{"formula": "Pb3CGe2", "sg": "P-4m2, #115", "xc": "DFT (PBEsol)", "computed electronic band gap [eV]": 0.00}
{"formula": "CdMgS2", "sg": "I-42d", "xc": "SCAN", "computed electronic band gap [eV]": 2.63}
{"formula": "intermetallic TiNbZn4", "sg": "F-43m, #216", "xc": "TASK", "computed electronic band gap [eV]": 0.00}
{"formula": "SbSe2", "sg": "C2/m, #12", "xc": "r2SCAN+rVV10", "computed electronic band gap [eV]": 0.90}
{"formula": "LaH2Cl", "sg": "R-3m", "xc": "HSE06+D3(BJ)", "computed electronic band gap [eV]": 3.18}
{"formula": "YInCl6", "sg": "C2/c", "xc": "HSE06+D3(BJ)", "computed electronic band gap [eV]": 5.17}
{"formula": "ZrSnTiS3Se3", "sg": "R3, #146", "xc": "TPSS", "remark": "doubtful: the gap is so narrow that the bands may be crossed or inverted", "computed electronic band gap [eV]": 0.14}
{"formula": "Hf3Si5Ge", "sg": "C2, #5", "case": "in the Ti3Si5Ge lattice", "xc": "HSE12", "computed electronic band gap [eV]": 0.00}
{"formula": "hexagonal La2O3", "sg": "P-3m1, #164", "case": "uniaxial strain ∥ [11-20]: -1%", "xc": "BLYP", "computed electronic band gap [eV]": 3.93, "experiment": "unstrained La2O3 (P-3m1): band gap = 6.0 eV (approximate)"}
{"formula": "W2ZnLa2Sr2O12", "sg": "R-3, #148", "xc": "HSE03", "computed electronic band gap [eV]": 4.49}
{"formula": "Ta2BaSe2S4", "sg": "Cm, #8", "case": "pressurized to 1 GPa", "xc": "r2SCAN0", "computed electronic band gap [eV]": 2.57}
{"formula": "ordered PbS0.625Se0.375", "sg": "C2/m, #12", "case": "C2/m-type order, 38% pairs of dissimilar atoms", "xc": "r2SCAN meta-GGA", "computed electronic band gap [eV]": 0.67}
{"formula": "PtZrSnSe6", "sg": "P312", "xc": "r2SCAN meta-GGA", "computed electronic band gap [eV]": 0.87}
{"formula": "indium aluminum arsenide In2AlAs3", "sg": "Cmcm, #63", "case": "in the In2AlSb3 lattice", "xc": "HSE06 hybrid DFT", "computed electronic band gap [eV]": 0.00}
{"formula": "copper chloride CuCl2", "case": "2D sheet, uniaxial strain of +1.2% in the sheet plane, transverse to the shortest primitive vector", "xc": "HSE03", "computed electronic band gap [eV]": 2.19}
{"formula": "Cu4Ti3SiGe", "sg": "P-6, #174", "xc": "PBEsol+DMFT", "computed electronic band gap [eV]": 0.00}
{"formula": "intermetallic Mo2WCo5Ni4", "sg": "Pmm2, #25", "case": "pressurized to 6 GPa", "xc": "TM", "computed electronic band gap [eV]": 0.00}
{"formula": "Rb2LiCdF6", "sg": "Fm-3m", "case": "+1% biaxial strain in the (001) plane", "xc": "OFR2", "computed electronic band gap [eV]": 0.00}
{"formula": "barium gadolinium sulfide BaGd2S3", "sg": "C2/m, #12", "case": "in the BaGd2Se3 lattice", "xc": "HISS", "computed electronic band gap [eV]": 0.00}
{"formula": "sodium calcium thallium germanide NaCaTlGe", "sg": "F-43m, #216", "case": "in the NaCaTlSn lattice", "xc": "HISS", "remark": "doubtful: the gap is so narrow that the bands may be crossed or inverted", "computed electronic band gap [eV]": 0.04}
{"formula": "HfSn3SSe7", "sg": "Cm, #8", "xc": "evGW0@r2SCAN", "computed electronic band gap [eV]": 0.68}
{"formula": "yttrium copper telluride YCuTe2", "sg": "P-3m1, #164", "xc": "HSE06 hybrid DFT", "computed electronic band gap [eV]": 0.71, "experiment": "band gap = 0.6 eV (low-temperature trigonal, ceramic)"}
{"formula": "intermetallic LiVIrAl", "sg": "F-43m, #216", "case": "in the LiTaIrAl lattice", "xc": "HISS", "computed electronic band gap [eV]": 1.14}
{"formula": "niobium tantalum carbide Nb2TaC2", "sg": "C2/c, #15", "xc": "WC", "computed electronic band gap [eV]": 0.00}
{"formula": "NbMoSeTe3", "sg": "P3m1, #156", "xc": "PBEsol+DMFT", "computed electronic band gap [eV]": 0.00}
{"formula": "barium hafnium zirconium arsenide Ba3HfZr2As6", "sg": "C2/m, #12", "case": "in the Ba3HfZr2P6 lattice", "xc": "DFT (PBEsol)", "computed electronic band gap [eV]": 0.00}
{"formula": "niobium cobalt gallium antimonide Nb2Co2GaSb", "sg": "I-42d, #122", "xc": "r2SCAN meta-GGA", "computed electronic band gap [eV]": 0.98}
{"formula": "indium hafnium titanium nitride InHfTi2N4", "sg": "P2/m, #10", "xc": "DFT-LDA", "computed electronic band gap [eV]": 0.00}
{"formula": "rubidium niobium oxide Rb3NbO4", "sg": "I-42m, #121", "case": "+1.5% (100) biaxial strain", "xc": "AM05", "computed electronic band gap [eV]": 3.39}
{"formula": "NiS2", "sg": "P-3m1", "xc": "r2SCAN meta-GGA", "computed electronic band gap [eV]": 0.00, "experiment": "NiS2 (pyrite, Pa-3): band gap = 0.3 eV"}
{"formula": "Sc4RuNi2Zn", "sg": "R-3m", "xc": "HSE06 hybrid DFT", "computed electronic band gap [eV]": 0.00}
{"formula": "intermetallic MgScTi4Co6", "sg": "I4/mmm, #139", "xc": "PBEsol+DMFT", "computed electronic band gap [eV]": 0.00}